Q: What does DFT-r2SCAN give for triclinic MnNpO$_{4}$(OH)$_{2}$ (#2)?
A: The sizes of spin moments (with spin-orbit coupling, Mn) is 3.12 μB, the sizes of spin moments (with spin-orbit coupling, Np) is 0.31 μB and the net spin moment (with spin-orbit coupling) is 3.97 μB per formula unit.

Task: estimate the DFT-r2SCAN result for tetragonal ZrRuPdGa (#119).
Answer: interband ε2 (0.5 eV) 24, interband ε2 (0.75 eV) 16, interband ε2 (1 eV) 18, interband ε2 (1.25 eV) 19, interband ε2 (1.5 eV) 20 and interband ε2 (2 eV) 21

Q: What does r²SCAN+rVV10 give for triclinic C$_{14}$H$_{14}$Au$_{2}$Cl$_{2}$FeO$_{2}$ (#2)?
A: The mean Bader basin volume (Fe) is 10.2 Å³, the mean Bader basin volume (Au) is 28.1 Å³, the mean Bader basin volume (H) is 6.1 Å³, the mean Bader basin volume (C) is 9.7 Å³, the mean Bader basin volume (O) is 14.1 Å³ and the mean Bader basin volume (Cl) is 31.0 Å³.

Q: What does DFT-r2SCAN give for Zr2Co3Zn (R-3m)?
A: The bulk modulus is 137 GPa.

Q: What does DFT-r2SCAN give for orthorhombic ZrIr$_{5}$ (#65)?
A: The bulk modulus is 309 GPa.

Task: estimate the DFT-HSE06 result for triclinic SnS (#2).
Answer: calculated least direct gap 1.55 eV, calculated band gap with spin-orbit coupling 1.00 eV and calculated least direct gap with spin-orbit coupling 1.52 eV
In experiments on SnS (alpha-SnS, orthorhombic Pnma), the band gap is 1.05 eV. In experiments on SnS (orthorhombic alpha, Pnma), the smallest direct gap is 1.5 eV.

Task: estimate the DFT-r2SCAN result for orthorhombic PrPtSn (#62).
Answer: mean Bader basin volume (Pr) 20.7 Å³, mean Bader basin volume (Pt) 27.4 Å³ and mean Bader basin volume (Sn) 22.6 Å³

Q: What does DFT-r2SCAN give for Cu3CoS4 (I-42m)?
A: The colour CIELAB (L*) is 75, the colour CIELAB (a*) is 1, the colour CIELAB (b*) is 12 and the colour CIELAB (C*) is 12.